DFT results

PBE+U predicts that V2CdP2O10 (space group Fdd2) has a volume of 11 A^3/atom. Experiment gives it a volume of 10.93 Å³/atom (diffraction).